| Crystal | Symmetry | System | expt. | Method | Remark | Result |
|---|---|---|---|---|---|---|
| GaScO3 | P63/mmc | - | - | PBE | doubtful: it includes the strain energy of another functional's geometry | formation energy per atom -2.64 eV/atom |
| α-HgNa(0 0 1) slab | - | 10.7 Å thick layer | - | rev-vdW-DF2 | - | density of states within about 0.2 eV of the Fermi energy 0.378 states/eV per atom |
| PtGeSb2Te5 | P3m1 | - | - | rev-vdW-DF2 | doubtful: the k-mesh, or the interpolation on it, may be too coarse | density of states within about 0.4 eV of the Fermi energy 0.558 states/eV per atom |
| anatase hafnium(IV) oxide(0 0 1) slab | - | 5.2 Å thick layer | bulk HfO2 (monoclinic, P21/c): smallest direct gap = 5.61 eV (powder, 300 K, diffuse reflectance) | PBEsol | - | calculated Eg^dir 4.072 eV |
| CoSBr | Pmmn | 2D sheet, 2 layers thick | - | vdW-DF-cx | - | density of states within about 0.2 eV of the Fermi energy 0.286 states/eV per atom |
| Na3AsS4 | I-43m | Sn substituting for As, 1 in 4 | - | PET-OMat-S (machine-learned potential) | - | ΔE_sub 0.11 eV |
| orthorhombic TiNiSi | Pnma | - | - | PBE | - | density of states within about 0.4 eV of the Fermi energy 0.556 states/eV per atom |
| PtZnSn2 | P-3m1 | (10-10) surface, 15.2 Å film | - | PBE | - | mean nearest-neighbor separation 2.676 angstrom; distance between the top and bottom atomic planes of the slab 13.54 angstrom; minimum atomic pair distance r_min 2.599 angstrom |
| Al2BiScO6 | P42/mcm | - | - | LDA | - | electron effective mass m* 0.42 m₀ |
| FeMoAs2 | Pmn21 | W substituting for Mo, 12.5% W | - | PBE | - | density of states within about 0.4 eV of the Fermi energy 0.688 states/eV per atom; spin polarization P close to the Fermi level -44.71 %; total spin magnetic moment of the cell 16.23 μ_B; maximum atom-resolved spin moment 1.953 μ_B |
| MoTi | Pm-3m | neutral Ti-on-Mo antisite, 32-atom cell, Mo-rich | - | PBE | doubtful: it includes the strain energy of another functional's geometry | E_form 0.14 eV |
| B2O3 (diboron trioxide) | R-3c | - | B2O3 (phase not stated): formation enthalpy = -2.6365 eV/atom (single crystal, 298.15 K, fluorine combustion calorimetry) | rev-vdW-DF2 | - | formation energy per atom -2.49 eV/atom |
| CaPbS2 | R-3m | - | - | PET-OMAD-S (machine-learned potential) | without LO-TO splitting | maximum zone-center phonon frequency (no LO-TO splitting) 254 cm⁻¹ |
| KBi2 | Fd-3m | Ag substituting for Bi, 1 in 16 | - | LDA | doubtful: the k-mesh, or the interpolation on it, may be too coarse | density of states within about 0.4 eV of the Fermi energy 0.272 states/eV per atom |
| HInO2 | Pmn21 | (100) surface, 16.7 Å film | HInO2 (Pmn21): optical gap = 3.7 eV (at an unstated temperature, by diffuse reflectance, on a powder) | HSE06@PBE | - | calculated electronic band gap 3.08 eV |
| ZnCdSe2 | P63mc | biaxially strained by -1.5% in the ordered crystal's own (0001) plane | - | PBEsol | - | lattice parameter along the a axis 4.068 angstrom; c-axis length 13.82 angstrom |
| Na2CuW2O8 | P-1 | - | - | r²SCAN | - | magnetic moment 0.08 μ_B/atom |
| Ga2InAs3(1 0 0) slab | I-4m2 | 4.2 Å thick layer | - | RPBE | - | calculated electronic band gap 1.36 eV |
| CrTiC2(10-10) slab | R-3m | 5.1 Å thick layer | - | r²SCAN | doubtful | E_vac − EF 4.35 eV |
| NiTiSi2(1 0 0) slab | Pmn21 | 9.5 Å thick layer | - | r2SCAN+rVV10 | doubtful: it includes the strain energy of another functional's geometry | surface energy σ 1.68 J m⁻² |
| α-plumbous fluoride | - | Ga atom occupying a Pb lattice site (Ga_{Pb}), 1 in every 8 substituted | undoped PbF2 (cubic, Fm-3m): band gap = 5.0 eV | HSE06@PBE | - | calculated maximum gap around the Fermi energy 2.787 eV; calculated electronic gap between occupied and empty levels 1.569 eV; total spin magnetic moment of the cell 1 μ_B; maximum atom-resolved spin moment 0.333 μ_B |
| Co2YGe2 | I4/mmm | - | - | rev-vdW-DF2 | - | density of states within about 0.4 eV of the Fermi energy 0.646 states/eV per atom |
| SnSi5(11-20) slab | P3m1 | slab thickness 4.0 Å, H-passivated | - | r²SCAN | - | E_vac − E_CBM 2.90 eV |
| Ni2HfSi2(1 0 0) slab | I4/mmm | 7.5 Å thick layer | - | PBEsol | - | E_vac − EF 4.54 eV |
| Al2ScN3 | P3m1 | neutral N monovacancy (V_{N}) (next to 1 Al and 3 Sc), pure-element reservoirs, 24-atom supercell | - | PET-OMat-S (machine-learned potential) | - | E_form 3.69 eV |
| MoC (molybdenum monocarbide) | - | (10-10)-oriented slab, thickness ~8 Å, As replacing the outermost C atoms | - | PBE | - | calculated electronic band gap 0.00 eV |
| MgAlB4 | Immm | - | - | r²SCAN | - | density of states within about 0.4 eV of the Fermi energy 0.128 states/eV per atom |
| SnPdNiAu | P3m1 | - | - | MACE-MPA-0 (machine-learned potential) | - | average volume per atom 19.0 A^3/atom |
| Ta5In3 | Im-3m | - | - | PBEsol | - | density of states within about 0.4 eV of the Fermi energy 0.981 states/eV per atom |
| MoPtSe3Te | P3m1 | - | - | SCAN | - | density of states within about 0.4 eV of the Fermi energy 0.421 states/eV per atom |
| NbTaO5 | P-1 | - | - | r²SCAN | doubtful | electron effective mass m* 1.58 m₀ |
| Sn4ZrHfS8Se4 | Cm | - | - | PBE+D3(BJ) | - | orientationally averaged effective hole mass (harmonic average) 0.357 m₀; energy of mixing ΔE_mix (reference states: HfSn2S4Se2 and ZrSn2S4Se2, both in space group P3m1) 0.109 meV per atom |